Simulation summary

K2LiScBr6 [I4/m], -0.75% biaxial strain in the (001) plane; HSE06 hybrid DFT; volume per atom 30.0 Å^3/atom
tetragonal TiMoPt4Ag2 [P-4m2, #115]; SevenNet-0 (machine-learned potential); volume per atom 16.0 Å^3/atom
tetragonal ordered In0.5Al0.5P0.25Sb0.75 [P4mm, #99]; PET-OMAD-S (machine-learned potential); volume per atom 24.3 Å^3/atom
AuTaBr6 [R-3]; SevenNet-0 (machine-learned potential); volume per atom 30.8 Å^3/atom
TiMoS4 [P-6m2], -1% biaxial strain in the (0001) plane; rev-vdW-DF2; volume per atom 18.0 Å^3/atom
monoclinic NbZnI4 [C2/m, #12]; r2SCAN+D3(BJ); volume per atom 31.6 Å^3/atom
monoclinic NbRu3O8 [C2/m, #12], pressure: 20 GPa; WC (remark: doubtful: it relaxed to a cell whose proportions differ from the given one's by over 8%); volume per atom 9.8 Å^3/atom
bcc SF6 [Im-3m], at 8 GPa; rev-vdW-DF2; volume per atom 11.0 Å^3/atom; vs experimental value: SF6 (C2/m) at ambient pressure: volume = 12.64 Å³/atom (diffraction)
Pb2Cr3As2O2 [I-4m2], -1% biaxial strain in the (001) plane; r2SCAN meta-GGA (remark: doubtful: it relaxed to a cell whose proportions differ from the given one's by over 8%); volume per atom 17.2 Å^3/atom
rock-salt HgO; AM05; volume per atom 14.3 Å^3/atom; vs experimental value: HgO (Imm2): volume = 16.13 Å³/atom (diffraction)
C6H8N2O3 [C2/c], at 3 GPa; PET-OMAD-S+D3(BJ) (machine-learned potential); volume per atom 7.5 Å^3/atom; vs experimental value: C6H8N2O3 (C2/c) at ambient pressure: volume = 9.15 Å³/atom (120 K, diffraction)
rhombohedral IrCo4Pt2 [R3m, #160]; DFT (PBEsol); volume per atom 12.6 Å^3/atom